Computed values

- β-brass (CuZn): GGA-PBEsol lattice constant a 2.912 Å [lab value: a = 2.945 Å (CsCl type)]
- RuNiGe2 [P21], (100) surface, 9.4 Å film: GGA-PBEsol work function 4.47 eV
- KAlF4, film with its surfaces parallel to the (100) planes, slab thickness of about 7 Å, indexed in the ordered cell, F atoms nearest the surface replaced with Br: GGA-PBE ionization potential 7.02 eV
- orthorhombic CdMnTe2 [No. 31], (100) surface plane, 6.9 Å thick film: GGA-PBE (remark: not the ground state) mean distance to the nearest neighbour 2.717 Å, distance between the film's outermost nuclei 5.021 Å, shortest distance between two atoms 2.663 Å
- Pt2GeSi [Pmn21], (100) surface, 7.3 Å film: GGA-PBE mean distance to the nearest neighbour 2.426 Å, distance between the film's outermost nuclei 5.891 Å, shortest distance between two atoms 2.364 Å
- B11 ZrAg [No. 129], Au at the Ag position (Au_Ag), 1 in every 16 substituted: r2SCAN meta-GGA density of states within about 0.4 eV of the Fermi level 0.521 states/eV per atom
- cubic Nb6InPb [No. 200]: WC (remark: doubtful: it includes the strain energy of another functional's geometry) energy of mixing from Nb3Pb and Nb3In in the Pm-3n structure 2.330 meV/atom
- MnP-type NiGe, (110) surface plane, 8.7 Å thick film: r2SCAN meta-GGA density of states within about 0.2 eV of the Fermi level 0.382 states/eV per atom
- 4H-SnS2 [P63mc], sheet, 2 layers: optB86b-vdW electron affinity 5.46 eV [lab value: SnS2 (P-3m1): electron affinity 4.2 eV]
- trigonal In2SeS [No. 164], atomically thin sheet, 1-layer-thick film: SevenNet-l3i5 (machine-learned potential) (remark: doubtful: it includes the strain energy of another functional's geometry) formation energy -0.53 eV/atom
- θ-Al2O3, (100) surface plane, 11.6 Å thick film: DFT-LDA (remark: doubtful: it includes the strain energy of another functional's geometry) surface energy 0.95 J/m2 [lab value: Al2O3 (phase not stated): mean surface energy 0.905 J/m² (polycrystal)]
- orthorhombic Ti3WAl8 [No. 38], neutral antisite Al on the Ti sublattice (Al_Ti) (site 3 of 3), 36-atom supercell, elemental reference states: r²SCAN+D3(BJ) formation energy 1.63 eV
- tetragonal Cr2SeTe [No. 99], atomically thin sheet, 3-layer: rev-vdW-DF2 (remark: doubtful) magnetic moment 0.11 μB/atom
- cubic GeTe, (100) surface plane, 12.0 Å thick film: GGA-PBEsol ionization potential 4.24 eV
- Au5Ag [C2/m], (100) surface, 21.5 Å film: GGA-PBE density of states within about 0.2 eV of the Fermi level 0.307 states/eV per atom
- hexagonal La3AgSiS7 [No. 173]: GGA-PBE lattice constant a 10.49 Å, lattice constant c 5.835 Å [lab value: a = 10.39 Å (hexagonal)]
- hexagonal TaWN2 [No. 187], (11-20) surface plane, 4.4 Å thick film: GGA-PBE density of states within about 0.2 eV of the Fermi level 0.878 states/eV per atom
- PtSiS [P213], (001) surface, 11.7 Å film: MACE-MPA-0 (machine-learned potential) surface energy 0.88 J/m2
- orthorhombic Zr2NbMoN4 [No. 25], neutral Mo monovacancy (V_Mo), 32-atom supercell, elemental reference states: SevenNet-0 (machine-learned potential) formation energy 0.23 eV
- monoclinic GaAl5N3P3 [No. 8], Ge at the Al position (Ge_Al) (site 1 of 5), 1 in every 15 substituted: SCAN (remark: doubtful: it includes the strain energy of another functional's geometry) substitution energy 3.55 eV
- O3-LiMoO2, (11-20) surface plane, 6.9 Å thick film: GGA-PBE work function 3.38 eV
- monoclinic RbAuBr3 [No. 12], (010) surface plane, 7.5 Å thick film: HSE06@PBE calculated smallest direct gap 2.200 eV
- orthorhombic In2AlAsSb2 [No. 44], (010) surface plane, 6.6 Å thick film: GGA-PBEsol ionization potential 4.81 eV
- monoclinic TaNb3N4 [No. 5]: AM05 (remark: doubtful) electron effective mass 0.46 m_e
- tetragonal ScInN2 [No. 141], (001) surface plane, 6.8 Å thick film: WC calculated band gap 0.15 eV
- Li2PbGeS4 [I-42m], Ga substituting for Ge, 1 in 4: r2SCAN meta-GGA lattice constant a 6.461 Å, lattice constant c 8.022 Å, change in volume per atom 0.195 %
- rhombohedral BeGeAs2 [No. 160]: WC density of states within about 0.2 eV of the Fermi level 0.040 states/eV per atom
- tetragonal ZrTiO4 [No. 88], (001) surface plane, 5.2 Å thick film: GGA-PBE calculated band gap 3.24 eV [lab value: bulk ZrTiO4 (alloy, Pbcn): band gap 3.65 eV (diffuse reflectance at room temperature)]
- monoclinic Sc5AlN6 [No. 12]: SevenNet-0 (machine-learned potential) volume 11.0 Å³/atom
- MgZn2O3 [P3m1], (11-20) surface, 9.8 Å film: GGA-PBE calculated band gap 1.59 eV [lab value: MgZn2O3 (alloy, P63mc): band gap 3.99 eV (film, optical transmission)]
- In2GaAl2As5 [Cm]: PET-MAD-S 1.6 (machine-learned potential) volume 24.9 Å³/atom
- ScBi2GaO6 [R3], Ge substituting for Bi (site 1 of 2), 1 in 8: MACE-MPA-0+D3(BJ) (machine-learned potential) substitution energy 0.96 eV